Crystal & Symmetry & System & measured & Method & Remark & Computed widest gap near the Fermi level [eV] & Computed gap between filled and empty levels [eV] \\
\hline
RbGaBiH & P3m1 & Te substituting for Bi, 11.1% Te & - & HSE06 & - & 0.218 & 0.000 \\
W3S4Te2 & Cm, monoclinic & Se_{Te} defect (site 1 of 2), 1 in 6 & - & HSE12 & - & 1.502 & 1.502 \\
chalcopyrite AgAlSe2 & - & S_{Se} defect, 1 in 16 & undoped AgAlSe2 (I-42d): band gap = 2.55 eV & HSE06 & - & 2.345 & 2.345 \\
Y2H2ClI3 & P3m1, trigonal & neutral V_{Y} defect (site 1 of 2), 32-atom cell & - & LDA & doubtful: the moment doesn't fit the electron count, so bands are partly filled on this k-mesh & 2.547 & 0.000 \\
In2Ga3AlN6 (indium gallium aluminum nitride) & R3, rhombohedral & - & - & HSE06 & - & 2.497 & 2.497 \\
spinel CdIn2O4 & - & Co_{In} defect, 25% Co & - & r2SCAN+rVV10 & - & 1.105 & 1.105 \\
Cs2Hg3Ge2S8 & P-1, triclinic & neutral V_{Ge} defect, 30-atom cell & - & HSE06 & - & 2.400 & 2.400 \\
Sr2LaTaO6 (strontium lanthanum tantalum oxide) & P21/c, monoclinic & - & - & HISS & - & 6.117 & 6.117 \\